Simulation summary

Ni3In2Te2 (C2/m), cell parameters taken from Ni3Bi2Te2 / MS-B86bl / electronic density of states near the Fermi level (within about 0.2 eV) 0.544 states/eV per atom
CuZrN2 (P3m1) / GGA-PBEsol / Debye characteristic temperature from elastic data 486.6 K
Nb3Ir2 (P4/mmm) / r²SCAN / volume per atom 16.4 Å³ per atom
D019 Fe3Ge (P63/mmc), biaxially strained by -3.6% in the (0001) plane / GGA-PBEsol / volume per atom 10.9 Å³ per atom; vs experiment: unstrained Fe3Ge (P63/mmc): volume 12.21 Å³/atom (diffraction)
Ag2WBr6 (R-3), biaxially strained by +1.5% in the (0001) plane / r2SCAN-L / R at 589 nm 13.88 % / n(589 nm) 1.977 / extinction coefficient k at 589 nm 0.565 / n(193 nm) 2.189 / extinction coefficient k at 193 nm 1.026
Ru3Ge (P63/mmc), cell parameters taken from Fe3Ge / GGA-PBEsol / electronic density of states near the Fermi level (within about 0.2 eV) 1.353 states/eV per atom
Fe2PtAl3 (P4/mmm), uniaxial strain ε = -1% along [100] / PET-OMat-S (machine-learned potential) / volume per atom 12.6 Å³ per atom
Al2GeSe (I-42d), biaxially strained by -2.4% in the (001) plane / MS1 / volume per atom 23.2 Å³ per atom
MnB4 (Immm), biaxially strained by -2.4% in the (100) plane / PET-OMat-S (machine-learned potential) / E_strained − E_unstrained 20.09 meV/atom / average in-plane normal stress (+ tensile, − compressive) -19.29 GPa
NaNCO (R3m), biaxially strained by +1.2% in the (0001) plane / LDA / volume per atom 13.1 Å³ per atom; vs experiment: unstrained NaNCO (R3m): volume 13.93 Å³/atom (diffraction)
Fe5SnAl4 (P4/mmm) / GGA-PBEsol (remark: doubtful) / E_MCA (positive: easy axis, negative: easy plane) 0.025 meV/atom / K_MCA (> 0 for an easy axis) 0.332 MJ/m³
Pd2Ga3 (P63/mmc), cell parameters taken from Pd2Sn3 / rMS-RPBEl (remark: doubtful) / electronic density of states near the Fermi level (within about 0.2 eV) 0.484 states/eV per atom